Calculated properties

When Hf4CB3 (space group Pm-3m, No. 221) is calculated with r²SCAN, the electron-phonon coupling strength λ is 0.383 and the mean free path l_e of conduction electrons at 300 K is 10.53 nm. When CrB-type HfAl is calculated with PBEsol, the electron-phonon coupling strength λ is 0.446 and the mean free path l_e of conduction electrons at 300 K is 4.984 nm. When Ba4Ag (space group Pm-3m, No. 221) is calculated with r²SCAN (remark: doubtful), the electron-phonon coupling strength λ is 0.174 and the mean free path l_e of conduction electrons at 300 K is 8.673 nm. When C15 NaPt2 (space group Fd-3m, No. 227) is calculated with r²SCAN, the electron-phonon coupling strength λ is 0.284 and the mean free path l_e of conduction electrons at 300 K is 13.06 nm. When NbMo (space group Amm2) is calculated with r²SCAN, the electron-phonon coupling strength λ is 0.326 and the mean free path l_e of conduction electrons at 300 K is 12.41 nm. When TaTiSi4 (space group C2/m, No. 12) is calculated with PBEsol, the electron-phonon coupling strength λ is 0.428 and the mean free path l_e of conduction electrons at 300 K is 7.023 nm. We ran PBEsol on Ti2Ga (space group Immm, No. 71) and found that its electron-phonon coupling strength λ is 0.218 and its mean free path l_e of conduction electrons at 300 K is 6.846 nm. When AgPtSb (space group F-43m, No. 216) (using the CuPtSb cell parameters) is calculated with PBEsol (remark: doubtful: differences from other cells or methods may come from unequal k-meshes, smearings or other settings), the electron-phonon coupling strength λ is 2.421 and the mean free path l_e of conduction electrons at 300 K is 1.723 nm. When HfAg2In (space group Fm-3m, No. 225) is calculated with PBEsol (remark: doubtful: two programs disagree under PBEsol), the electron-phonon coupling strength λ is 0.355. We ran PBEsol on Ta3Ag (space group Cmmm, No. 65) and found that its electron-phonon coupling strength λ is 0.567 and its mean free path l_e of conduction electrons at 300 K is 5.292 nm. When Sc3GaO (space group Pmmm, No. 47) is calculated with r²SCAN (remark: doubtful), the electron-phonon coupling strength λ is 0.310 and the mean free path l_e of conduction electrons at 300 K is 5.905 nm. We ran r²SCAN on bcc W (+2.25% strain along [110], no Poisson relaxation) and found that its electron-phonon coupling strength λ is 0.264 and its mean free path l_e of conduction electrons at 300 K is 18.18 nm. In experiments on unstrained W (bcc, Im-3m), the electron–phonon coupling constant is 0.25. We ran r²SCAN on HfNb2TaC4 (space group P2/m, No. 10) and found that its electron-phonon coupling strength λ is 0.814 and its mean free path l_e of conduction electrons at 300 K is 3.714 nm. When In3NAsSb (space group P3m1, No. 156) (under uniaxial strain of -0.5% in the [1-100] direction) is calculated with r²SCAN (remark: doubtful), the electron-phonon coupling strength λ is 0.329 and the mean free path l_e of conduction electrons at 300 K is 7.205 nm. When Rh3Zn (space group Pm-3m) is calculated with PBEsol, the electron-phonon coupling strength λ is 0.644 and the mean free path l_e of conduction electrons at 300 K is 4.015 nm. We ran PBEsol on Pd2Au (space group Immm) and found that its electron-phonon coupling strength λ is 0.241 and its mean free path l_e of conduction electrons at 300 K is 14.69 nm. When Ti2CN (space group Pnnm, No. 58) is calculated with PBEsol, the electron-phonon coupling strength λ is 0.891 and the mean free path l_e of conduction electrons at 300 K is 2.715 nm. When Zr6In2N (space group Fm-3m, No. 225) is calculated with PBEsol (remark: doubtful), the electron-phonon coupling strength λ is 2.819 and the mean free path l_e of conduction electrons at 300 K is 1.702 nm. When WNb2C3 (space group Amm2) (on the lattice of WMo2C3) is calculated with r²SCAN, the electron-phonon coupling strength λ is 0.875 and the mean free path l_e of conduction electrons at 300 K is 3.055 nm. When Ta2NbC2 (space group C2/c) is calculated with r²SCAN, the electron-phonon coupling strength λ is 0.388 and the mean free path l_e of conduction electrons at 300 K is 7.507 nm. We ran PBEsol on rock-salt TaC (space group Fm-3m) (-1.6% biaxial strain in the (110) plane) and found that its electron-phonon coupling strength λ is 0.728 and its mean free path l_e of conduction electrons at 300 K is 5.193 nm. When unstrained TaC (rock salt, Fm-3m) is measured, the electron–phonon coupling constant is 0.65 (powder, by McMillan's formula, specific heat and Tc with McMillan formula). We ran PBEsol on Ru2Ni (space group I4/mmm, No. 139) (remark: doubtful) and found that its electron-phonon coupling strength λ is 0.521. When HfTaNb (space group Imma) (on the lattice of HfTaW) is calculated with r²SCAN (remark: doubtful), the electron-phonon coupling strength λ is 1.765 and the mean free path l_e of conduction electrons at 300 K is 0.833 nm. Experimentally, unstrained HfTaNb (alloy, Im-3m) has an electron–phonon coupling constant of 0.868 (by McMillan's formula, McMillan formula). When NiP2 (space group Pnnm) is calculated with PBEsol, the electron-phonon coupling strength λ is 0.163 and the mean free path l_e of conduction electrons at 300 K is 18.82 nm. When NbSiAs (space group P4/nmm, No. 129) ((110) biaxial strain, ε = -1%) is calculated with r²SCAN, the electron-phonon coupling strength λ is 0.162 and the mean free path l_e of conduction electrons at 300 K is 13.04 nm. When Cu5Ag (space group F-43m, No. 216) is calculated with r²SCAN, the electron-phonon coupling strength λ is 0.249 and the mean free path l_e of conduction electrons at 300 K is 16.73 nm. When Sr2Ir (space group Fm-3m) is calculated with PBEsol, the electron-phonon coupling strength λ is 0.394 and the mean free path l_e of conduction electrons at 300 K is 5.058 nm. We ran r²SCAN on Mo6AlSi (space group Pm-3, No. 200) and found that its electron-phonon coupling strength λ is 0.430 and its mean free path l_e of conduction electrons at 300 K is 6.470 nm. When TiRuPtCu (space group Pmmm) is calculated with r²SCAN, the electron-phonon coupling strength λ is 0.540 and the mean free path l_e of conduction electrons at 300 K is 3.474 nm. When TaTiVSi6 (space group Fmm2) is calculated with r²SCAN, the electron-phonon coupling strength λ is 0.425 and the mean free path l_e of conduction electrons at 300 K is 6.705 nm. When IrPdGeSi (space group Pmn2_1, No. 31) is calculated with r²SCAN, the electron-phonon coupling strength λ is 0.347 and the mean free path l_e of conduction electrons at 300 K is 7.580 nm. When Pd3In (space group Pmm2, No. 25) (using the Pd3Ag cell parameters) is calculated with PBEsol, the electron-phonon coupling strength λ is 0.162 and the mean free path l_e of conduction electrons at 300 K is 15.15 nm.